First-principles data

As2 Cu15 O20 (P-1, No. 2)
functional: r2SCAN
bulk modulus B: 149 GPa

CsKAg4Te2Se (C2/m)
functional: r²SCAN+rVV10
bulk modulus B: 28 GPa

Al5 C6 Cr1 Ta12 (P-62m, No. 189)
functional: PBEsol
bulk modulus B: 206 GPa

MgTcCN (R3m)
functional: r2SCAN
bulk modulus B: 244 GPa

F4 Fe1 Li2 (Pbam, No. 55)
functional: r²SCAN+U
bulk modulus B: 72 GPa

Cs3 Pb2 Rb1 Sn2 (C2, No. 5)
functional: r²SCAN+rVV10
bulk modulus B: 12 GPa

Li2 O5 V3 (P4₁, No. 76)
functional: r²SCAN+U
bulk modulus B: 161 GPa

Sr4Be3Si20 (Pm-3n)
functional: r2SCAN
bulk modulus B: 79 GPa

GeO2 (Pnma)
functional: r2SCAN
bulk modulus B: 41 GPa
experimental value: GeO2 (rutile type, P42/mnm): bulk modulus = 250 GPa

Fe8 O18 Ti3 (C2/m, No. 12)
functional: r²SCAN+U
bulk modulus B: 138 GPa

N2 S3 Sr2 Zr2 (C2/m, No. 12)
functional: r2SCAN
bulk modulus B: 79 GPa

B3AsP2 (Imm2)
functional: r²SCAN+rVV10
bulk modulus B: 162 GPa

Al3 Cu1 Te5 (P1, No. 1)
functional: r2SCAN
bulk modulus B: 36 GPa

C5 Ta1 Tc3 W2 Zr4 (P4/mmm, No. 123)
functional: r2SCAN
bulk modulus B: 270 GPa

As3 Mg2 P1 Si2 (C2, No. 5)
functional: r2SCAN
bulk modulus B: 69 GPa

rhombohedral Bi2Se3 (R-3m)
functional: r²SCAN+rVV10
bulk modulus B: 34 GPa
experimental value: bulk modulus = 53 GPa (rhombohedral tetradymite, 300 K, high-pressure powder XRD)

C1 Cr2 N2 Ti1 (P-3m1, No. 164)
functional: r2SCAN
bulk modulus B: 249 GPa

Mn1 Zn2 (Fd-3m, No. 227)
functional: r2SCAN
bulk modulus B: 96 GPa

KNaBaMgI6 (Cc)
functional: r2SCAN
bulk modulus B: 12 GPa

B2 Er1 Mn3 (P6/mmm, No. 191)
functional: r2SCAN
bulk modulus B: 139 GPa

Al1 B1 Fe1 (Cmcm, No. 63)
functional: r2SCAN
bulk modulus B: 180 GPa

Co3 Rh5 (P-6m2, No. 187)
functional: r2SCAN
bulk modulus B: 247 GPa

Cl5 Gd1 Ru1 Y3 (P1, No. 1)
functional: r²SCAN+U
bulk modulus B: 21 GPa

N1 Os1 Re3 (P-6m2, No. 187)
functional: r2SCAN
bulk modulus B: 419 GPa